{"compound": "rhombohedral TaNb5P6", "space_group": "R3", "method": "PET-OMat-S (machine-learned potential)", "lowest zone-center optical phonon frequency (negative if imaginary) [1/cm]": -83.07}
{"compound": "Ca3MgZn2N2Sb2", "space_group": "Pm", "method": "r2SCAN", "median optical transition energy [eV]": 3.762}
{"compound": "monoclinic Sb2AsS2", "space_group": "C2/m", "system": "+2.25% (001) biaxial strain", "method": "HSE06+D3", "a-axis length [Å]": 11.04, "b lattice parameter [Å]": 4.021, "unit-cell parameter c [Å]": 12.38, "volumetric mass density [g/cm³]": 5.125, "mean distance to the closest neighbouring atom [Å]": 2.449, "shortest S nearest-neighbour distance [Å]": 2.423, "lab value": "unstrained Sb2AsS2 (paakkonenite, C2/m): density = 5.21 g/cm³"}
{"compound": "rhombohedral PtNi3S6", "space_group": "R3", "method": "M06-SX", "theoretical E_gap [eV]": 0.00}
{"compound": "Mo4Mn5CrFe2", "space_group": "C2/m", "method": "r2SCAN", "a-axis length [Å]": 8.016, "b lattice parameter [Å]": 4.651, "unit-cell parameter c [Å]": 8.265, "volumetric mass density [g/cm³]": 9.389, "mean distance to the closest neighbouring atom [Å]": 2.453, "β (conventional cell) [°]": 109.3}
{"compound": "rhombohedral Co4NiAg3", "space_group": "R-3m", "method": "AM05", "remark": "doubtful: it includes the strain energy of another functional's geometry", "ΔE_f [eV atom⁻¹]": 0.43}
{"compound": "cubic In6Ga2N", "space_group": "Fm-3m", "system": "constrained to the Sc6Ga2N lattice", "method": "revTPSS", "remark": "doubtful", "electronic DOS in a window of about ±0.2 eV centered on the Fermi energy [states/eV per atom]": 0.299}
{"compound": "BaCa2GaO4F", "space_group": "I4/mcm", "method": "SevenNet-0 (machine-learned potential)", "mean atomic volume [A^3/atom]": 14.2}
{"compound": "L12 VPd3", "method": "PBEsol", "lowest zone-center optical phonon frequency (negative if imaginary) [1/cm]": 143.2}
{"compound": "hexagonal ZrMn6Ge6", "space_group": "P6/mmm", "system": "magnetic moments in a 120° arrangement", "method": "WC", "mean atomic volume [A^3/atom]": 13.9, "lab value": "ZrMn6Ge6 (P6/mmm): volume = 14.27 Å³/atom (diffraction)"}
{"compound": "Ga2SeS", "space_group": "P2/m", "system": "+0.5% uniaxial strain along [010]", "method": "PBEsol", "distance from Ga to its farthest first-shell neighbor [Å]": 2.524, "average transverse strain [%]": -0.218}
{"compound": "IrCoNi2Si8", "space_group": "R-3m", "system": "at 6 GPa", "method": "PBEsol+DMFT", "highest long-lived on-site d-electron moment in the paramagnetic (PM) phase [μB]": 0.027, "largest instantaneous d-electron local moment [μB]": 1.264, "effective mass enhancement": 1.033}
{"compound": "TeAsCl", "space_group": "P3m1", "method": "r²SCAN+D3(BJ)", "ΔE_f [eV atom⁻¹]": -0.39}
{"compound": "orthorhombic Co21NiPt2", "space_group": "Immm", "system": "external pressure of 1.5 GPa", "method": "PBEsol", "distance from Ni to its farthest first-shell neighbor [Å]": 2.485, "ΔV/V_0 [%]": -0.590}
{"compound": "MnTiSb2", "space_group": "P-3m1", "system": "spins parallel", "method": "LDA", "magnetic moment per atom [μB/atom]": 0.74}
{"compound": "orthorhombic Ca2CdTe3", "space_group": "Immm", "method": "r2SCAN", "shear sound speed (polycrystalline) [km s⁻¹]": 2.118, "θ_D from elastic constants [K]": 222.9}